Computed values

Sn5Ge4Pb [R3m]; PBEsol; volume: 30.5 Å³ per atom
Fe2Co3Ni3 [P-4m2], +0.75% biaxial strain in the (001) plane; MACE-MPA-0 (machine-learned potential); volume: 11.3 Å³ per atom
CsCl-type LiMg; PET-MAD-S 1.6 (machine-learned potential); volume: 20.2 Å³ per atom
LuMnIn2Ga2 [Cmcm]; PBE; volume: 21.0 Å³ per atom
TaV2MoSe6 [R3]; PBE (remark: doubtful); volume: 20.4 Å³ per atom
Mo [Im-3m]; PBE; volume: 15.8 Å³ per atom; vs measured: volume = 15.57 Å³/atom (diffraction)
CdI2-type MgI2; r²SCAN+D3(BJ); volume: 34.2 Å³ per atom; vs measured: volume = 34.18 Å³/atom (150 K, diffraction)
Ge3ZrO8 [I-42m]; MACE-MPA-0 (machine-learned potential); volume: 10.5 Å³ per atom
ordered Sc0.6Al0.4N [R-3m], uniaxial [11-20] strain of +1.5%; PBE; volume: 10.4 Å³ per atom
Na2HgSiO4 [C2221]; MACE-MPA-0 (machine-learned potential); volume: 15.1 Å³ per atom
HgBr [I4/mmm]; rev-vdW-DF2; volume: 30.8 Å³ per atom; vs measured: volume = 30.00 Å³/atom (diffraction)
Th2ZnN3 [Immm]; MACE-MPA-0 (machine-learned potential); volume: 14.9 Å³ per atom